Computed values

formula & symmetry & case & theory & remark & result & measured \\
\hline
orthorhombic Cd$_{2}$ZnSeTe$_{2}$ & Imm2, no. 44 & biaxial ε$_{∥}$ = +2%, (100) plane & Stillinger-Weber (force field) & - & V/N 31 Å³ per atom & - \\
trigonal SnSi$_{2}$Ge$_{3}$ & P3m1, no. 156 & biaxial ε$_{∥}$ = -0.8%, (11$\bar{2}$0) plane & GFN1-xTB (tight binding) & - & V/N 24 Å³ per atom & - \\
NiAl & R-3m & +1.6% biaxial strain in the (0001) plane & EAM (force field) & - & E(ε) − E(0) 5.573 meV atom⁻¹; mean in-plane stress σ$_{∥}$ (positive = tensile) 4.339 GPa & - \\
BaCaHf2O6 & P4/mmm & - & PBE & without LO-TO splitting & highest-frequency Γ mode without LO–TO splitting 799 cm⁻¹ & - \\
NbFeSb & F-43m & - & B3LYP & - & calculated E$_{gap}$ 1.7 eV & band gap 0.51 eV (at an unstated temperature, from high-temperature transport measurements) \\
monoclinic Sn$_{2}$Pt$_{2}$S$_{7}$Se & Cm, no. 8 & [100] axis strained by +3%, remaining dimensions unchanged & r2SCAN+rVV10 & - & calculated E$_{g}$ (direct) 1.653 eV & - \\
trigonal Na$_{2}$PO$_{8}$F & P3, no. 143 & - & LDA & doubtful: it includes the strain energy of another functional's geometry & formation energy per atom -0.9 eV/atom & - \\
cubic Pb$_{2}$SnZrO$_{6}$ & Fm$\bar{3}$m, no. 225 & - & r2SCAN & - & V/N 14 Å³ per atom & - \\